According to r2SCAN meta-GGA, CaPd2P2 (P2/m) has a N(E) within ~0.4 eV of EF of 0.340 states/eV per atom. At the DFT (PBEsol) level, arsenic incorporated on the gold sublattice (AsAu) (4-fold site) in Ni3Au3Te8 (R-3m, No. 166) (1 of 6 replaced) shows a N(E) within ~0.4 eV of EF of 0.603 states/eV per atom. At the DFT (PBEsol) level, palladium incorporated on the silver sublattice (PdAg) in Sr6AgCu (P-31c, No. 163) (1 of 4 replaced) shows a N(E) within ~0.4 eV of EF of 0.904 states/eV per atom. According to DFT-LDA, V5RhPt4 (P4/mmm, No. 123) has a N(E) within ~0.4 eV of EF of 0.836 states/eV per atom. According to HSE06 hybrid DFT, Cu substituting for Ni (next to 4 B, 6 Co, 1 Fe and 4 Ni) in FeCo4Ni3B4 (Amm2) (1 in 9) (remark: doubtful: the cells may be in different spin or electronic states, so their differences needn't come from the stated change) has a N(E) within ~0.4 eV of EF of 0.199 states/eV per atom, a spin polarization ratio near the Fermi energy of -11.33 % and a cell spin magnetic moment of 27.67 μ_B. According to DFT-LDA, Sc6NiZn5 (Cmmm, No. 65) has a N(E) within ~0.4 eV of EF of 0.842 states/eV per atom. At the r2SCAN meta-GGA level, Mg4RhAu2Ag (R-3m) shows a N(E) within ~0.4 eV of EF of 0.312 states/eV per atom. At the HSE06 hybrid DFT level, a neutral indium vacancy (VIn) in CaIn2Bi (P4/mmm, No. 123) (supercell of 32 atoms) shows a N(E) within ~0.4 eV of EF of 0.387 states/eV per atom. At the HISS level, aluminum incorporated on the iron sublattice (AlFe) (site 6 of 6) in Fe11Co (P-6m2, No. 187) (9.09% Al doping) shows a N(E) within ~0.4 eV of EF of 0.400 states/eV per atom, a spin polarization ratio near the Fermi energy of -45.06 %, a cell spin magnetic moment of 32.74 μ_B and a largest atomic spin magnetic moment of 3.251 μ_B. At the rVV10 level, a neutral molybdenum vacancy (VMo) (site 1 of 3) in Mo3Re2S10 (Cm, No. 8) (supercell of 30 atoms) (remark: doubtful: the average over energy may be far from the value at the Fermi level itself, and can even change the other way) shows a N(E) within ~0.4 eV of EF of 0.316 states/eV per atom. According to TM, Mo3ReS4Se4 (P3m1, No. 156) has a N(E) within ~0.4 eV of EF of 0.340 states/eV per atom. According to DFT-LDA, NiAl2Ru2 (P4/m) has a N(E) within ~0.4 eV of EF of 0.682 states/eV per atom. According to HSE06 hybrid DFT, titanium incorporated on the scandium sublattice (TiSc) (9-fold site) in Sc5Si2Sb (Fmmm, No. 69) (1 of 20 replaced) has a N(E) within ~0.4 eV of EF of 0.571 states/eV per atom, a spin polarization ratio near the Fermi energy of 37.40 %, a cell spin magnetic moment of 9.233 μ_B and a largest atomic spin magnetic moment of 1.263 μ_B. According to r2SCAN meta-GGA, lithium incorporated on the silver sublattice (LiAg) in ScPd2Ag (P4/mmm, No. 123) (1 of 8 replaced) has a N(E) within ~0.4 eV of EF of 0.442 states/eV per atom. According to SG4, a neutral barium vacancy (VBa) (site 2 of 2) in Ba3ScPb2O9 (P-3m1, No. 164) (supercell of 30 atoms) has a N(E) within ~0.4 eV of EF of 0.857 states/eV per atom. At the DFT (PBEsol) level, YIr2Si2 (Cmme, No. 67) shows a N(E) within ~0.4 eV of EF of 0.475 states/eV per atom. According to HISS, WMoIr3Co3 (P-6m2, No. 187) has a N(E) within ~0.4 eV of EF of 0.262 states/eV per atom, a spin polarization ratio near the Fermi energy of 26.34 % and a largest atomic spin magnetic moment of 2.032 μ_B. At the AM05 level, tantalum incorporated on the vanadium sublattice (Ta_V) (site 2 of 3) in Ba5V5O14 (P-3m1, No. 164) (1 of 5 replaced) shows a N(E) within ~0.4 eV of EF of 0.366 states/eV per atom, a spin polarization ratio near the Fermi energy of 58.02 %, a cell spin magnetic moment of 5.047 μ_B and a largest atomic spin magnetic moment of 1.509 μ_B. According to HSE03, a neutral O vacancy in Sr2TiOsO6 (Fm-3m) (40-atom cell) (remark: doubtful: the run may have ended in a false, metastable or unconverged electronic or spin state) has a N(E) within ~0.4 eV of EF of 0.411 states/eV per atom. At the MS1 level, F substituting for O in LaTiO3 (R-3c) (1 in 18) shows a N(E) within ~0.4 eV of EF of 0.549 states/eV per atom. At the rev-vdW-DF2 level, iridium incorporated on the hafnium sublattice (IrHf) in Co2HfSi2 (I4/mmm, No. 139) (20% Ir doping) shows a N(E) within ~0.4 eV of EF of 0.564 states/eV per atom. According to DFT (PBEsol), VMoO5 (vanadyl molybdate) (P4/n, No. 85) has a N(E) within ~0.4 eV of EF of 0.291 states/eV per atom, a spin polarization ratio near the Fermi energy of 11.04 % and a largest atomic spin magnetic moment of 0.179 μ_B. As measured, VMoO5 (P4/n) has an ordered moment of 0.41 μB (for V, 2 K, neutron powder diffraction). According to HSE06 hybrid DFT, zirconium incorporated on the lanthanum sublattice (ZrLa) in La2Ir3CoSi4 (P-4m2, No. 115) (1 of 6 replaced) has a N(E) within ~0.4 eV of EF of 0.260 states/eV per atom. At the AM05 level, bismuth incorporated on the tungsten sublattice (BiW) (site 2 of 2) in WN (tungsten mononitride) (P63mc, No. 186) (1 of 16 replaced) shows a N(E) within ~0.4 eV of EF of 0.388 states/eV per atom. At the r2SCAN meta-GGA level, a neutral zirconium interstitial (Zr_i) in K3ZrNb2O9 (P-3m1, No. 164) (supercell of 30 atoms) shows a N(E) within ~0.4 eV of EF of 0.221 states/eV per atom. At the PBEsol+SOC level, YbCo3 (R-3m) (remark: 4f moments left out) shows a N(E) within ~0.4 eV of EF of 1.266 states/eV per atom, a largest atomic spin magnetic moment of 1.568 μ_B and a maximum absolute local orbital moment of 0.135 μ_B. At the DFT (PBEsol) level, neutral copper on the gold site (CuAu) in Pt2Au2Cu3 (P-1, No. 2) (supercell of 28 atoms) shows a N(E) within ~0.4 eV of EF of 0.450 states/eV per atom. According to TM, a neutral zinc vacancy (VZn) (site 3 of 3) in Sr2Zn4GaSn3 (P-4m2, No. 115) (supercell of 30 atoms) has a N(E) within ~0.4 eV of EF of 0.311 states/eV per atom. At the r2SCAN meta-GGA level, cadmium incorporated on the gallium sublattice (CdGa) (next to 12 Fe and 2 Ga) in Fe13Ga3 (Amm2, No. 38) (1 of 6 replaced) shows a N(E) within ~0.4 eV of EF of 0.512 states/eV per atom, a spin polarization ratio near the Fermi energy of -38.66 %, a cell spin magnetic moment of 68.39 μ_B and a largest atomic spin magnetic moment of 2.818 μ_B. At the DFT (PBEsol) level, gallium incorporated on the zinc sublattice (GaZn) (3-fold site) in PrZn3P3 (P63/mmc, No. 194) (1 of 18 replaced) shows a N(E) within ~0.4 eV of EF of 0.840 states/eV per atom, a spin polarization ratio near the Fermi energy of 93.23 %, a cell spin magnetic moment of 12.99 μ_B and a largest atomic spin magnetic moment of 2.022 μ_B. At the r2SCAN meta-GGA level, Ag substituting for Ni in RhCo3Ni2Al6 (Fmmm) (1 in 4) shows a N(E) within ~0.4 eV of EF of 0.284 states/eV per atom, a spin polarization ratio near the Fermi energy of 20.95 %, a cell spin magnetic moment of 6.46 μ_B and a largest atomic spin magnetic moment of 1.211 μ_B. At the mBEEF level, La substituting for Y (next to 2 Pt, 1 S and 3 Se) in Y4PtSe2S (P2/m) (1 in 16) shows a N(E) within ~0.4 eV of EF of 0.541 states/eV per atom.